DFT results

## Cd₂SeTe (#31)
r2SCAN results
V/N: 32 Å³ per atom

## Ti₃Se₄ (titanium selenide) (#176)
PET-OMat-S (machine-learned potential) results
V/N: 22 Å³ per atom

## Ru (ruthenium)
PBEsol results
V/N: 13 Å³ per atom
lab value: volume = 13.55 Å³/atom (diffraction)

## Zn3InBiSe6 (R3)
HSE06 results
V/N: 27 Å³ per atom

## W₂V₂Se₃Te₅ (#156)
rev-vdW-DF2 results
V/N: 23 Å³ per atom

## CrPt₉Cu₂ intermetallic (#123)
r2SCAN results
remark: doubtful
V/N: 15 Å³ per atom

## C₆H₅NO₃ (#11), at 4 gigapascals
rVV10 results
V/N: 8 Å³ per atom
lab value: C6H5NO3 (P21/m) at ambient pressure: volume = 9.91 Å³/atom (125 K, diffraction)

## InAl5As4P2 (P3m1), at 2 GPa
HSE06 results
V/N: 22 Å³ per atom

## C₁₀H₈Br₂F₂Sb₂Pt (#2)
r²SCAN+D3(BJ) results
V/N: 13 Å³ per atom

## NaCl-type lutetium bismuthide
WC results
V/N: 29 Å³ per atom

## Co₆AlGa intermetallic (#123)
PBEsol results
V/N: 11 Å³ per atom

## Ti₄Al₃ intermetallic (#191)
SevenNet-0 (machine-learned potential) results
V/N: 17 Å³ per atom

## C₆H₄Se₄ (#14)
r²SCAN+D3(BJ) results
V/N: 15 Å³ per atom

## NaSeO4 (P-1)
MACE-MPA-0 (machine-learned potential) results
V/N: 15 Å³ per atom

## UCo₄Sn intermetallic (#216), [111] axis strained uniaxially by +1%
r2SCAN results
V/N: 14 Å³ per atom

## Y₃MnAl₃SiGe (#174), without spin polarization
PBEsol results
V/N: 19 Å³ per atom